{"compound": "rock-salt LiBr", "method": "PW91", "volume [Å³ per atom]": 21.2, "measured": "volume = 20.81 Å³/atom (diffraction)"}
{"compound": "PtZn2", "space_group": "Fm-3m", "method": "PET-MAD-S 1.6 (machine-learned potential)", "compression modulus [GPa]": 112}